First-principles data

Crystal; Symmetry; System; Functional; Remark; Result; experiment
cubic AlLi2Rh; F-43m, cubic; -; PBEsol; without LO-TO splitting; top optical phonon 454 cm⁻¹; -
Sr3Al3Si2TaO14; P321; -; SevenNet-l3i5+D3(BJ) (machine-learned potential); -; bulk modulus 104 GPa; -
Li4TeO5; P-1; -4.5% biaxial strain in the (010) plane; MACE-MPA-0 (machine-learned potential); -; volume 9.1 Å³ per atom; unstrained Li4TeO5 (P-1): volume 9.12 Å³/atom (diffraction)
ZnSO4; I-4; -; PBEsol; -; computed smallest direct gap 5.184 eV; -
SeTeV; -; 2D slab; LDA; -; "density of states within about 0.2 eV of the Fermi level 0.685 states/eV per atom; spin polarisation near the Fermi level -0.96 %; largest spin moment on one atom 0.649 μB"; -
trigonal SSeTe2Zn4; P3m1, trigonal; -; PET-OMat-S (machine-learned potential); without LO-TO splitting; top optical phonon 289 cm⁻¹; -
chalcopyrite CuInSe2; I-42d; +1% biaxial strain in the (001) plane; SevenNet-l3i5 (machine-learned potential); -; "energy relative to the unstrained cell 0.874 meV/atom; mean in-plane stress, positive in tension 0.547 GPa"; -
Bi2MnTe4; -; 2D slab; LDA+U; -; ionization potential 5.12 eV; -